Simulation summary

compound, symmetry, case, functional, remark, result, observed
trigonal ZrSi3C4, "P3m1, no. 156", -, PBEsol, -, electron effective mass 0.65 m_e, -
WVZr2S8, -, isolated sheet, LDA, not the ground state; doubtful, spin polarisation near the Fermi level 24.00 %; largest single-site spin moment (m_max) 0.789 Bohr magnetons, -
rock-salt YN, Fm-3m, -, PET-OMAD-S (machine-learned potential), -, V/N 14 Å3/atom, volume = 14.50 Å³/atom (diffraction)
AlTaO4, P-4m2, -, PBE, -, V/N 10 Å3/atom, AlTaO4 (C2/m): volume = 11.73 Å³/atom (diffraction)